We ran r²SCAN on the point defect V_{La}× (10-fold site) in La2Sn5 (space group P2/m) (28-atom simulation cell) and found that its density of states within about 0.4 eV of the Fermi energy is 0.521 states/eV per atom.
When the point defect Sn_{C} (next to 4 Nb) in ZrNb2Si2C5 (space group P3m1) (on 1 of 20 sublattice sites) is calculated with r²SCAN, the density of states within about 0.4 eV of the Fermi energy is 0.242 states/eV per atom.
We ran r2SCAN+SOC on Ta3MoS6Se2 (space group Imm2) and found that its density of states within about 0.4 eV of the Fermi energy is 0.489 states/eV per atom.
We ran HSE on the point defect S_{i}× in Sc8C3NS3 (space group R-3m) (30-atom simulation cell) and found that its density of states within about 0.4 eV of the Fermi energy is 0.164 states/eV per atom.
When the point defect Ir_{Rh} in NbRhPtPd (space group I-4m2) (with 20% iridium) is calculated with r²SCAN, the density of states within about 0.4 eV of the Fermi energy is 0.622 states/eV per atom.
When the point defect V_{Mn}× (next to 8 Al and 6 Mn) in Mn3FeAl4 (space group P4/mmm) (32-atom simulation cell) is calculated with r²SCAN (remark: doubtful), the density of states within about 0.4 eV of the Fermi energy is 0.618 states/eV per atom, the spin polarization near E_F is -30.09 %, the net μ_spin per cell is 30.52 μ_B and the max. atomic spin moment m_s is 2.950 μ_B.
When the point defect Zr_{Hf} in Sc3HfPd4 (space group R-3m) (on 1 of 4 sublattice sites) is calculated with r2SCAN+SOC, the density of states within about 0.4 eV of the Fermi energy is 0.712 states/eV per atom.
When δ3-MoN is calculated with SG4, the density of states within about 0.4 eV of the Fermi energy is 0.405 states/eV per atom.
When the point defect Pd_{Pt}× in BaPt4Pd8 (space group C2/m) (26-atom simulation cell) is calculated with GGA-PBEsol, the density of states within about 0.4 eV of the Fermi energy is 1.209 states/eV per atom.
We ran GGA-PBEsol on FeCo8 (space group C2/m) and found that its density of states within about 0.4 eV of the Fermi energy is 1.113 states/eV per atom, its spin polarization near E_F is -53.88 % and its max. atomic spin moment m_s is 2.580 μ_B.
When the point defect V_{Sb}× in Y8SnSb3Te4 (space group R-3m) (32-atom simulation cell) is calculated with HSE, the density of states within about 0.4 eV of the Fermi energy is 0.349 states/eV per atom.
When the point defect F_{O} (site 7 of 8) in CaLa3Ti4O12 (space group Pm) (on 1 of 24 sublattice sites) is calculated with r²SCAN, the density of states within about 0.4 eV of the Fermi energy is 0.429 states/eV per atom.
When the point defect V_{Au}× in AuAg5In2 (space group Pbam) (32-atom simulation cell) is calculated with mBEEF, the density of states within about 0.4 eV of the Fermi energy is 0.291 states/eV per atom.
We ran r²SCAN on the point defect Ti_{Y} in Y2HfP3 (space group P-3m1) (on 1 of 8 sublattice sites) and found that its density of states within about 0.4 eV of the Fermi energy is 0.320 states/eV per atom.
When Co3B (Pnma) is measured, the ordered moment is 1.116 μB (for Co, saturation magnetization). We ran r²SCAN on Co3B (space group Pnma) and found that its density of states within about 0.4 eV of the Fermi energy is 0.817 states/eV per atom, its spin polarization near E_F is -64.21 % and its max. atomic spin moment m_s is 1.546 μ_B.
When the point defect V_{Te}× in Cu3SiTe4 (space group I-42m) (32-atom simulation cell) is calculated with r2SCAN+SOC, the density of states within about 0.4 eV of the Fermi energy is 0.386 states/eV per atom.
We ran r2SCAN+D3(BJ)-ATM on O substituting for C (next to 4 Hf and 2 Zr) in HfZr2C3 (space group I4/mmm) (1 in 15) and found that its density of states within about 0.4 eV of the Fermi energy is 0.150 states/eV per atom.
We ran OFR2 on CeCo2P2 (space group I4/mmm) and found that its density of states within about 0.4 eV of the Fermi energy is 0.996 states/eV per atom, its spin polarization near E_F is -22.87 % and its max. atomic spin moment m_s is 0.778 μ_B.
When Fe5S4 (space group I4/m) is calculated with GGA-PBEsol, the density of states within about 0.4 eV of the Fermi energy is 0.896 states/eV per atom, the spin polarization near E_F is 6.55 % and the max. atomic spin moment m_s is 0.945 μ_B.
We ran GFN1-xTB (tight binding) on CaTi2O4 (space group Cmcm) and found that its density of states within about 0.4 eV of the Fermi energy is 0.845 states/eV per atom, its G_H is 123.9 GPa, its VRH Young's modulus is 255.7 GPa, its Poisson's ratio (Voigt–Reuss–Hill average) is 0.032, its longitudinal sound velocity v_l (polycrystalline) is 6.355 km/s and its aggregate shear-wave velocity V_S is 4.419 km/s.
When a neutral Sc-on-Pt antisite in Sc3Pt2Au (space group P4/mmm) (24-atom cell) is calculated with r2SCAN+SOC (remark: doubtful: the average over energy may be far from the value at the Fermi level itself, and can even change the other way), the density of states within about 0.4 eV of the Fermi energy is 0.629 states/eV per atom.
When the point defect Mg_{Bi}× in Mg4Bi3 (space group I-43d) (28-atom simulation cell) is calculated with HSE12, the density of states within about 0.4 eV of the Fermi energy is 0.262 states/eV per atom.
We ran GGA-PBEsol on Al substituting for Cd in Na6CdGe2 (space group C2/m) (1 in 4) and found that its density of states within about 0.4 eV of the Fermi energy is 0.230 states/eV per atom.
We ran HSE on SrYGa (space group P4/nmm) and found that its density of states within about 0.4 eV of the Fermi energy is 0.290 states/eV per atom.
When the point defect Au_{Ru}× in RuAuZn2 (space group P4/mmm) (32-atom simulation cell) is calculated with GGA-PBEsol, the density of states within about 0.4 eV of the Fermi energy is 0.363 states/eV per atom.
When the point defect V_{Se}× (site 2 of 3) in LaY4Se5 (space group R-3m) (30-atom simulation cell) is calculated with GGA-PBEsol, the density of states within about 0.4 eV of the Fermi energy is 0.514 states/eV per atom.
When a neutral Pd vacancy (site 2 of 5) in HfPd14Ag (space group P4/mmm) (32-atom cell) is calculated with GGA-PBEsol, the density of states within about 0.4 eV of the Fermi energy is 1.104 states/eV per atom.
When LaRu2Zn2C (space group P4/mmm) is calculated with r²SCAN, the density of states within about 0.4 eV of the Fermi energy is 0.450 states/eV per atom.
We ran AM05 on In3B3P5As (space group P3m1) and found that its density of states within about 0.4 eV of the Fermi energy is 0.133 states/eV per atom.
We ran r²SCAN on the point defect Y_{Ba} in cubic perovskite BaNbO3 (space group Pm-3m) (on 1 of 8 sublattice sites) (remark: doubtful) and found that its density of states within about 0.4 eV of the Fermi energy is 0.303 states/eV per atom.
When CaPd3Au (space group Imma) is calculated with HISS, the density of states within about 0.4 eV of the Fermi energy is 0.296 states/eV per atom.
We ran HSE on PtHg4Cu3 (space group Pmmm) and found that its density of states within about 0.4 eV of the Fermi energy is 0.248 states/eV per atom.